With BEEF-vdW, we obtain for Mg2Si (Fm-3m) a vL of 7.62 km s⁻¹, a vT of 4.91 km s⁻¹ and a Debye temperature θD of 578 K. In experiments on it, the Debye temperature is 578 K (from elastic constants, from measured elastic constants).
With LDA, we obtain for rock-salt MgO a vL of 9.77 km s⁻¹, a vT of 6.06 km s⁻¹ and a Debye temperature θD of 955 K. When it is measured, the longitudinal speed of sound is 9.661 km/s, the transverse speed of sound is 6.039 km/s (rock salt, 293 K, Hill average of single-crystal constants, resonance) and the Debye temperature is 946 K (periclase, single crystal).
Calculations on L12 Rh3Zr with vdW-DF3-opt2 yield a vL of 5.94 km s⁻¹, a vT of 3.30 km s⁻¹ and a Debye temperature θD of 440 K. Experiment gives Rh3Zr (Pm-3m) a Debye temperature of 436 K (calorimetric).
With vdW-DF2, we obtain for AlC2Ti3 (P63/mmc) a vL of 8.51 km s⁻¹, a vT of 5.32 km s⁻¹ and a Debye temperature θD of 735 K. Measurements on it find a longitudinal speed of sound of 8.88 km/s (polycrystal, ultrasonic pulse-echo), a transverse speed of sound of 5440 m/s, or 5.44 km/s (312 MAX phase) and a Debye temperature of 758 K (312 MAX phase, from elastic constants).
Calculations on rutile-type CrO2 with BLYP yield a vL of 8.89 km s⁻¹, a vT of 4.96 km s⁻¹ and a Debye temperature θD of 753 K.
Calculations on SmCrO3 (Pnma) with r²SCAN yield a vL of 6.75 km s⁻¹, a vT of 3.70 km s⁻¹ and a Debye temperature θD of 546 K.
With optB88-vdW, we obtain for LaIn3 (Pm-3m) a vL of 3.43 km s⁻¹, a vT of 1.89 km s⁻¹ and a Debye temperature θD of 208 K. Experiment gives LaIn3 (Pm-3m) a Debye temperature of 170 K (AuCu3 type, calorimetric, fit to heat capacity over 7-300 K).
With r2SCAN+rVV10, we obtain for Ni5Pr (P6/mmm) a vL of 5.37 km s⁻¹, a vT of 2.84 km s⁻¹ and a Debye temperature θD of 393 K. In experiments on it, the Debye temperature is 230 K (hexagonal).
With optB88-vdW, we obtain for cubic Laves phase V2Zr a vL of 4.96 km s⁻¹, a vT of 1.34 km s⁻¹ and a Debye temperature θD of 178 K. When V2Zr (Fd-3m) is measured, the Debye temperature is 219 K (Laves phase, calorimetric).
Calculations on B1 ClK with LDA yield a vL of 4.26 km s⁻¹, a vT of 2.31 km s⁻¹ and a Debye temperature θD of 240 K. Measurements on ClK (Fm-3m) find a longitudinal speed of sound of 3.88 km/s (sylvite), a transverse speed of sound of 2.18 km/s (sylvite, isotropic polycrystalline average) and a Debye temperature of 235 K (limit as T approaches 0 K).
With LDA, we obtain for full-Heusler HfNi2Sn (Fm-3m) a vL of 4.68 km s⁻¹, a vT of 2.17 km s⁻¹ and a Debye temperature θD of 294 K. Measurements on it find a Debye temperature of 280 K (calorimetric, low-temperature specific heat).
Calculations on rock-salt FNa (Fm-3m) with rev-vdW-DF2 yield a vL of 5.75 km s⁻¹, a vT of 3.44 km s⁻¹ and a Debye temperature θD of 485 K. In the lab, it shows a longitudinal speed of sound of 5.67 km/s (298 K), a transverse speed of sound of 3.33 km/s (cubic, single crystal, 298 K) and a Debye temperature of 474.5 K (NaCl structure, from elastic constants).
With revPBE, we obtain for AlLiO2 (P41212) a vL of 7.95 km s⁻¹, a vT of 4.58 km s⁻¹ and a Debye temperature θD of 678 K. Experiment gives AlLiO2 (phase not stated) a Debye temperature of 676 K (calorimetric, low-temperature heat capacity).
With AM05, we obtain for rock-salt FLi a vL of 7.11 km s⁻¹, a vT of 4.32 km s⁻¹ and a Debye temperature θD of 699 K. In the lab, FLi (Fm-3m) shows a longitudinal speed of sound of 7.15 km/s (rock salt, polycrystal), a transverse speed of sound of 4.31 km/s and a Debye temperature of 740 K (calorimetric, specific heat).
With r²SCAN, we obtain for Nb (Im-3m) a vL of 4.91 km s⁻¹, a vT of 1.63 km s⁻¹ and a Debye temperature θD of 197 K. Measurements on it find a longitudinal speed of sound of 4.92 km/s (polycrystal, 293 K), a transverse speed of sound of 2100 m/s (bcc) and a Debye temperature of 265 K (calorimetric, Debye fit near T = 0.3 theta).
Calculations on rock-salt BrK with r2SCAN+D3 yield a vL of 3.24 km s⁻¹, a vT of 1.80 km s⁻¹ and a Debye temperature θD of 174 K. Experiment gives it a longitudinal speed of sound of 3.08 km/s (298 K), a transverse speed of sound of 1.695 km/s (isotropic speed) and a Debye temperature of 177 K (representative value).